Simulation summary

According to DFT-PBEsol, K2TiTeO6 [#225] has a volume of 12.0 Å³/atom. According to DFT-PBEsol, HfNb2MoO6 [#146] (remark: without LO-TO splitting) has a highest zone-center phonon frequency of 616 cm-1. According to OFR2, ZrCoZn [Cmcm] has a volume of 14.9 Å³/atom. At the DFT-PBEsol level, BaAg2Al3 [#191] shows a calculated band gap of 0.00 eV. According to r2SCAN+D3(BJ), B3Sb2P [#36] has a volume of 15.4 Å³/atom. At the DFT-HSE06 level, TiTa2Nb3 [P4/mmm] (-1.5% uniaxial strain along [110]) shows a lowest optical phonon at the zone centre (negative if imaginary) of 36.52 cm⁻¹. At the DFT-r2SCAN level, HfTi2Hg3 [P4/mmm] shows a formation energy of -0.03 eV/atom. According to PET-OMat-S (machine-learned potential), Ge2BiAsSe5 [#8] has a formation energy of -0.19 eV/atom. At the DFT-PBEsol level, hafnium germanate [#113] (remark: doubtful: two programs disagree under PBEsol) shows a static dielectric constant of 26.5. At the DFT-PBEsol level, MgAg2SiTe4 [#82] shows a hole mass (harmonic mean over directions) of 0.250 m_e, a shear modulus (Hill average) of 14.12 GPa, a Young's modulus (Hill average) of 38.43 GPa, an elastic constant C11 of 58.21 GPa and an elastic constant C12 of 39.08 GPa. According to DFT-PBEsol, MgRh5 [#189] (+2% (0001) biaxial strain, out-of-plane dimension fixed) has a lowest optical phonon at the zone centre (negative if imaginary) of 112.8 cm⁻¹. According to DFT-PBEsol, CsYTe2 [R3m] has a formation energy of -1.40 eV/atom. According to DFT-r2SCAN, FrK3Cl4 [#65] has a volume of 35.0 Å³/atom. According to DFT-r2SCAN, Hf3Si2 [#127] (under biaxial strain of -1% in the (110) plane) has a lattice constant a of 6.988 Å, a lattice constant c of 3.625 Å, a density of 11.10 g/cm³, a mean distance to the nearest neighbour of 2.609 Å, a shortest distance from Hf to its first shell of neighbours of 2.691 Å and a longest distance from Hf to its first shell of neighbours of 2.783 Å. When unstrained Hf3Si2 (P4/mbm) is measured, a = 6.982 Å (powder, Debye-Scherrer X-ray diffraction). When unstrained Hf3Si2 (U3Si2 type, P4/mbm) is measured, the density is 10.92 g/cm³. At the Tersoff (force field) level, alpha-cristobalite SiO2 [P41212] (+1% biaxial strain in the (110) plane) shows an energy relative to the unstrained cell of 0.646 meV/atom and a mean in-plane stress, positive in tension of 0.685 GPa. At the MACE-MPA-0 (machine-learned potential) level, Cs3Au2Cl2Br3 [#139] shows a highest zone-centre vibration of the computed cell of 181.7 cm⁻¹.